Calculated properties

Mg2Hg6S5Se3 in P3m1 (+2.4% biaxial strain in the (11-20) plane, other dimensions held) was studied in HSE06 hybrid DFT, where its calculated smallest direct gap equals 0.287 eV.
Ni3Au2AgPb2 in Amm2 was studied in r2SCAN meta-GGA, where its volume equals 18.4 Å³ per atom.
Within PET-OMat-S (machine-learned potential), Ga<sub>2</sub>Mn<sub>2</sub>Y<sub>2</sub>C in C2/m, #12 is found to have a volume of 16.8 Å³ per atom.
AgCoTi<sub>4</sub> in P4/mmm, #123 was studied in EAM (force field) (remark: doubtful: it relaxed to a cell whose proportions differ from the given one's by over 8%), where its shear modulus (Hill average) equals 35.21 GPa, its Young's modulus (Hill average) equals 95.23 GPa, its elastic constant C11 equals 150.3 GPa, its elastic constant C12 equals 65.30 GPa, its elastic constant C13 equals 102.5 GPa and its elastic constant C33 equals 130.7 GPa.
YGeSi in Cmcm was studied in DFT (PBEsol), where its volume equals 20.1 Å³ per atom.
KHgN3O6 in R3 was studied in r2SCAN meta-GGA, where its calculated smallest direct gap equals 2.399 eV.
Within DFT (PBEsol), Hg<sub>4</sub>PbMg<sub>2</sub>Se<sub>7</sub> in R3m, #160 is found to have a volume of 29.4 Å³ per atom.
ordered In<sub>0.25</sub>Al<sub>0.75</sub>P<sub>0.25</sub>Sb<sub>0.75</sub> in Pmm2, #25 was studied in MACE-MPA-0 (machine-learned potential), where its bulk modulus equals 56 GPa.
ordered K<sub>0.25</sub>Li<sub>0.75</sub>TaO<sub>3</sub> in Im-3, #204 was studied in SevenNet-l3i5 (machine-learned potential), where its bulk modulus equals 123 GPa.
α-cristobalite SiO2 in P41212 was studied in non-SCC DFTB (tight binding), where its volume equals 13.5 Å³ per atom. As measured, SiO2 (P41212) has a volume of 14.11 Å³/atom (10 K, diffraction).
MnMg<sub>2</sub>Se<sub>3</sub> in Imm2, #44 (under 1 GPa) was studied in MS2, where its net magnetic moment equals 0.83 μB per atom.
MoMgCa<sub>2</sub>O<sub>6</sub> in P-1, #2 (in the Sr<sub>2</sub>MgMoO<sub>6</sub> lattice) was studied in HSE06 hybrid DFT, where its calculated smallest direct gap equals 3.640 eV and its median energy of the optical transitions equals 8.552 eV.